Simulation summary

ordered Hg₀.₇₅Mg₀.₂₅S (Amm2)
functional: r2SCAN meta-GGA
bulk modulus: 59 GPa

Co₅Cu₃ (R3̄m), (0001) in-plane biaxial strain of +2.25%
functional: r2SCAN meta-GGA
D(E) averaged from about 0.2 eV below to about 0.2 eV above E_F: 0.706 states/eV per atom
DOS spin polarization near E_F: -58.86 %
largest local spin magnetic moment μ_spin: 1.936 μB

Au₂ZnSiS₄ (Pc)
functional: DFT-LDA
remark: doubtful
m_e*: 0.73 m_0

V₂ReS₄Se₂ (P3m1), same cell size and shape as Ta₂ReS₄Se₂
functional: optB88-vdW
magnetic moment per atom: 0.20 μB/atom

Au2Mn (I4/mmm)
functional: DFT-LDA
enthalpy of formation: 0.04 eV/atom

CsCl-type plutonium monosulfide
functional: DFT (PBEsol)
elastic modulus C12: 63.41 GPa
elastic modulus C44: 51.43 GPa
largest local spin magnetic moment μ_spin: 5.548 μB
Poisson's ratio (Voigt–Reuss–Hill average): 0.276
speed of sound (longitudinal, polycrystalline): 3.725 km s⁻¹
S-wave velocity of the polycrystalline material: 2.073 km s⁻¹

Nb₄IrRhAl₆ (P3̄m1)
functional: MS2
calculated electronic band gap: 0.00 eV

InSc₃O₆ (Cm)
functional: SevenNet-0 (machine-learned potential)
bulk modulus: 137 GPa

W₂VSnS₈ (Imm2)
functional: r2SCAN+D3(BJ)
enthalpy of formation: -0.75 eV/atom

ordered CsBaP₀.₅As₀.₅ (P4mm)
functional: HSE06 hybrid DFT
remark: doubtful: it includes the strain energy of another functional's geometry
enthalpy of formation: -0.80 eV/atom

MgCu₂SiS₂Se₂ (C2)
functional: MS0
calculated electronic band gap: 1.78 eV

ilmenite-type magnesium metagermanate (R3̄), R3̄ configuration, 25% heteroatomic pairs
functional: rigid-ion Morse (force field)
volume per atom: 9.9 A^3/atom
lab value: MgGeO3 (R-3): volume 9.67 Å³/atom (diffraction)

Ta₃Ni₄ (I4/mmm), uniaxial strain ε = +2% along [100]
functional: TPSS
calculated electronic band gap: 0.00 eV

Nb₂RuIrO₈ (Imm2)
functional: DFT-LDA
calculated electronic band gap: 0.00 eV

Mn₂IrCo₂PdGa₂ (P4̄m2)
functional: BEEF-vdW
calculated electronic band gap: 0.00 eV

W₃Se₃S₂Te (Cm), shear strain of +6.75% between the [100] and [010] directions
functional: HSE06+D3
calculated electronic band gap: 1.39 eV

Ti5In2Sn (I4/mmm)
functional: OFR2
remark: doubtful: it includes the strain energy of another functional's geometry
enthalpy of formation: -0.28 eV/atom

Fe₂RuAl₃ (P4/mmm)
functional: r2SCAN meta-GGA
calculated density: 6.370 g/cc
average nearest-neighbor distance ⟨d_NN⟩: 2.532 angstrom
a: 3.042 angstrom
cell length c: 8.275 angstrom
⟨d⟩ from the Ru site to its 14 NNs: 2.743 angstrom

Ag₂ZnSnSTe₃ (Cm)
functional: mTASK
remark: doubtful
m_e*: 0.10 m_0

Al₂SbAsS₆Se₂ (P1)
functional: r2SCAN+D3(BJ)
remark: doubtful: it includes the strain energy of another functional's geometry
enthalpy of formation: -0.56 eV/atom

AcInOTe₂ (P4/nmm)
functional: HSE06 hybrid DFT
calculated minimum direct energy gap: 1.042 eV
reciprocal of the direction-averaged inverse hole effective mass: 0.394 m_0

As2Sb2Te3 (R-3m)
functional: rVV10
bulk modulus: 41 GPa

Zr2SnS6 (P-3m1), -3.6% biaxial strain in the (0001) plane, other dimensions held
functional: rev-vdW-DF2
m_e*: 0.43 m_0

Ba₂Y₂Sn₂O (I4/mmm)
functional: MACE-MPA-0+D3(BJ) (machine-learned potential)
Voigt–Reuss–Hill shear modulus: 27.40 GPa
isotropic Young's modulus in the Voigt–Reuss–Hill (VRH) scheme: 67.92 GPa
elastic modulus C11: 87.25 GPa
elastic modulus C12: 38.93 GPa
elastic modulus C13: 19.37 GPa
elastic modulus C33: 68.59 GPa

gray As (R-3m)
functional: r2SCAN+D3(BJ)
remark: doubtful: the k-mesh, or the interpolation on it, may be too coarse
D(E) averaged from about 0.2 eV below to about 0.2 eV above E_F: 0.079 states/eV per atom

Cr2P2O7 (P21/c), on the lattice of Co2P2O7
functional: r2SCAN meta-GGA
magnetic moment per atom: 0.73 μB/atom

Cu₂Sn₂Te₃ (P2₁/c), under an applied pressure of 1 GPa
functional: DFT (PBEsol)
D(E) averaged from about 0.4 eV below to about 0.4 eV above E_F: 0.307 states/eV per atom

Zr₂Sn (P4/nmm)
functional: SCAN
D(E) averaged from about 0.2 eV below to about 0.2 eV above E_F: 0.744 states/eV per atom

Ca6SO2Br6 (P-31m), on the lattice of Ca6SO2Cl6
functional: r2SCAN+D3(BJ)
elastic modulus C13: 36.98 GPa
elastic modulus C33: 88.08 GPa
elastic modulus C44: 24.05 GPa
Poisson's ratio (Voigt–Reuss–Hill average): 0.300

Zr3Pd2Ni2Bi2P2 (Pm)
functional: DFT (PBEsol)
D(E) averaged from about 0.4 eV below to about 0.4 eV above E_F: 0.445 states/eV per atom

U3RuRh2Sn3 (P-6), +1.5% biaxial strain in the (0001) plane, other dimensions held
functional: DFT (PBEsol)
calculated electronic band gap: 0.00 eV

MgAg4Sn (F-43m)
functional: DFT (PBEsol)
D(E) averaged from about 0.2 eV below to about 0.2 eV above E_F: 0.164 states/eV per atom